{"compound": "CdSb₂O₆", "space_group": "P-31m, trigonal", "method": "r2SCAN", "volume [Å3/atom]": 13}
{"compound": "LuSF", "space_group": "P-3m1, trigonal", "method": "r2SCAN", "volume [Å3/atom]": 18, "experiment": "LuSF (R-3m): volume 18.72 Å³/atom (diffraction)"}
{"compound": "Ir₂Al₂ZnO₇", "space_group": "R3m, rhombohedral", "method": "r2SCAN", "volume [Å3/atom]": 10}
{"compound": "PdSr₆Rb₂", "space_group": "P-3m1, trigonal", "method": "r2SCAN+rVV10", "volume [Å3/atom]": 55}
{"compound": "Zr4Al3C6", "space_group": "R3m", "method": "r2SCAN", "volume [Å3/atom]": 13}
{"compound": "SrAgSF", "space_group": "P4/nmm", "method": "r2SCAN", "volume [Å3/atom]": 19}
{"compound": "SnLaSb₂", "space_group": "P4/nmm, tetragonal", "method": "r2SCAN", "volume [Å3/atom]": 30}
{"compound": "AgGaSnS4", "space_group": "I-4", "method": "r2SCAN+rVV10", "volume [Å3/atom]": 23}